| Crystal | Symmetry | Functional | Remark | Result | measured |
|---|---|---|---|---|---|
| gold chromium selenide AuCrSe₂ | R3̄m | r2SCAN+rVV10 | - | largest atom-resolved magnetic moment 2.86 μB; net magnetization 0.00 T; ferromagnetic stabilization energy relative to the lowest competing magnetic order -4.1 meV per magnetic atom | - |
| intermetallic MoFeGa₆ | Pmn2₁ | r2SCAN | - | largest atom-resolved magnetic moment 1.89 μB; net magnetization 0.00 T; absolute DOS spin polarization at E_F 0.0 %; ferromagnetic stabilization energy relative to the lowest competing magnetic order -5 meV per magnetic atom | - |
| NiRhIr6 | Fm-3m | r2SCAN | - | largest atom-resolved magnetic moment 1.13 μB; net magnetization 0.28 T; absolute DOS spin polarization at E_F 10 %; ferromagnetic stabilization energy relative to the lowest competing magnetic order 187 meV per magnetic atom | - |
| Zr4MoSb | P-3m1 | r2SCAN | - | largest atom-resolved magnetic moment 0.72 μB; net magnetization 0.21 T; absolute DOS spin polarization at E_F 12 % | - |
| sodium nickel ruthenium arsenide Na₂NiRuAs₂ | P2₁/m | r2SCAN | the magnetic order is undecided | largest atom-resolved magnetic moment 0.26 μB; net magnetization 0.00 T; absolute DOS spin polarization at E_F 0.0 %; ferromagnetic stabilization energy relative to the lowest competing magnetic order 0.0 meV per magnetic atom | - |
| Ta4VC5 | I4/m | r2SCAN | - | largest atom-resolved magnetic moment 1.14 μB; absolute DOS spin polarization at E_F 0.0 % | - |
| potassium iron disulfide (KFeS₂) | C2/c | r2SCAN | - | largest atom-resolved magnetic moment 3.24 μB; net magnetization 0.00 T; ferromagnetic stabilization energy relative to the lowest competing magnetic order -563 meV per magnetic atom | ordered moment 2.43 μB (powder, for Fe, neutron diffraction) |
| TaFeRu2 | Fm-3m | r2SCAN | - | largest atom-resolved magnetic moment 3.48 μB; net magnetization 0.95 T; absolute DOS spin polarization at E_F 18 %; ferromagnetic stabilization energy relative to the lowest competing magnetic order 56 meV per magnetic atom | - |